DFT results

PBEsol predicts that a substitutional selenium impurity at the tellurium site in Mg3HgTe4 (P-43m) (substitution level 1/16) has a calculated largest energy gap near the Fermi level of 1.141 eV and a calculated HOMO-LUMO gap of 1.141 eV. HSE06 predicts that Cd substituting for Al (site 3 of 3) in InGaAl2P4 (P-4m2) (1 in 8) has a calculated largest energy gap near the Fermi level of 1.734 eV and a calculated HOMO-LUMO gap of 0.000 eV. HSE06+D3(BJ) gives a neutral vacancy on the bromine sublattice in TaOCl2Br (C2/m) (30-site supercell) a calculated largest energy gap near the Fermi level of 2.009 eV, a calculated HOMO-LUMO gap of 1.438 eV, a net spin magnetic moment per cell of 1 μB and a largest on-site spin moment of 0.206 μB. r2SCAN gives a neutral Pb vacancy (next to 6 S) in Pb7S6Se (R-3) (28-atom cell) a calculated largest energy gap near the Fermi level of 1.005 eV and a calculated HOMO-LUMO gap of 0.000 eV. HSE06 gives a substitutional bismuth impurity at the zinc site in HgZnS2 (Pmc2_1) (substitution level 1/8) a calculated largest energy gap near the Fermi level of 1.637 eV and a calculated HOMO-LUMO gap of 0.000 eV. r2SCAN gives a neutral vacancy on the gold sublattice in Li7AuN2 (Cmmm) (40-site supercell) (remark: doubtful: the moment doesn't fit the electron count, so bands are partly filled on this k-mesh) a calculated largest energy gap near the Fermi level of 0.515 eV and a calculated HOMO-LUMO gap of 0.000 eV. HSE06 gives a substitutional germanium impurity at the tin site in a sheet of SnPtO4 (25% Ge doping) a calculated largest energy gap near the Fermi level of 3.829 eV and a calculated HOMO-LUMO gap of 3.829 eV. HSE06 predicts that neutral hydrogen at an interstitial site in BeP2 (P2_1/c) (24-site supercell) has a calculated largest energy gap near the Fermi level of 1.525 eV and a calculated HOMO-LUMO gap of 0.000 eV. HSE06 gives a substitutional tellurium impurity at the phosphorus site in paraelectric SnPS3 (substitution level 1/8) a calculated largest energy gap near the Fermi level of 1.196 eV, a calculated HOMO-LUMO gap of 1.119 eV, a net spin magnetic moment per cell of 1 μB and a largest on-site spin moment of 0.381 μB. r2SCAN predicts that a substitutional arsenic impurity at the germanium site in post-perovskite MgGeO3 (substitution level 1/6) has a calculated largest energy gap near the Fermi level of 2.238 eV and a calculated HOMO-LUMO gap of 0.000 eV. Measurements on undoped MgGeO3 (Pbca) find an optical gap of 5.68 eV (polycrystal, 295 K, diffuse reflectance). PBEsol gives Li substituting for Zr in ZrGeO4 (I41/a) (1 in 8) a calculated largest energy gap near the Fermi level of 3.697 eV and a calculated HOMO-LUMO gap of 0.000 eV. HSE06 gives Pb3SnSe2Te2 (P1) a calculated largest energy gap near the Fermi level of 0.646 eV and a calculated HOMO-LUMO gap of 0.646 eV. r2SCAN predicts that a neutral indium-on-germanium antisite in CdIn2GeO6 (R3) (40-site supercell) has a calculated largest energy gap near the Fermi level of 1.722 eV and a calculated HOMO-LUMO gap of 0.000 eV. HSE06 gives a neutral vacancy on the chlorine sublattice (next to 1 Mg and 2 Mn) in MgMn2Cl6 (C2/m) (36-site supercell) (remark: not the ground state) a calculated largest energy gap near the Fermi level of 4.114 eV, a calculated HOMO-LUMO gap of 0.237 eV, a net spin magnetic moment per cell of 39 μB and a largest on-site spin moment of 4.582 μB. optB88-vdW gives Hf substituting for Y in Ba3YSb3 (C2/c) (1 in 4) a calculated largest energy gap near the Fermi level of 0.254 eV and a calculated HOMO-LUMO gap of 0.000 eV. LDA predicts that a substitutional tin impurity at the silicon site in Bi2Si2O7 (C2/m) (substitution level 1/6) has a calculated largest energy gap near the Fermi level of 2.058 eV and a calculated HOMO-LUMO gap of 2.058 eV. r²SCAN+D3(BJ) gives a substitutional ruthenium impurity at the platinum site in 1T-PtS2 (substitution level 1/9) (remark: doubtful: the moment doesn't fit the electron count, so bands are partly filled on this k-mesh) a calculated largest energy gap near the Fermi level of 0.295 eV and a calculated HOMO-LUMO gap of 0.000 eV. In the lab, undoped PtS2 (P-3m1) shows a band gap of 0.95 eV (layer-type structure). HSE06 predicts that a substitutional iron impurity at the osmium site in OsBr4 (Cmmm) (substitution level 1/6) has a calculated largest energy gap near the Fermi level of 0.751 eV, a calculated HOMO-LUMO gap of 0.091 eV, a net spin magnetic moment per cell of 2 μB and a largest on-site spin moment of 3.839 μB. HSE06 gives Sr2PbO4-type Cd2SnO4 a calculated largest energy gap near the Fermi level of 2.087 eV and a calculated HOMO-LUMO gap of 2.087 eV. PBE0-1/3 predicts that a neutral O vacancy (site 2 of 5) in H4MnPO5F (P-1) (24-atom cell) has a calculated largest energy gap near the Fermi level of 6.448 eV, a calculated HOMO-LUMO gap of 6.448 eV, a net spin magnetic moment per cell of 10 μB and a largest on-site spin moment of 4.632 μB. HSE06 gives a substitutional tellurium impurity at the bromine site in RbBrCl2 (P6_3/mmc) (substitution level 1/8) (remark: doubtful) a calculated largest energy gap near the Fermi level of 1.327 eV. r2SCAN gives a substitutional germanium impurity at the silicon site in gittinsite (CaZrSi2O7) (substitution level 1/6) a calculated largest energy gap near the Fermi level of 5.361 eV and a calculated HOMO-LUMO gap of 5.361 eV. HLE17 predicts that In3Al2P3As2 (Imm2) has a calculated largest energy gap near the Fermi level of 1.150 eV and a calculated HOMO-LUMO gap of 1.150 eV. PBEsol predicts that Sn substituting for Sb in SrCa8Sb6 (R-3) (1 in 12) has a calculated largest energy gap near the Fermi level of 0.251 eV and a calculated HOMO-LUMO gap of 0.000 eV.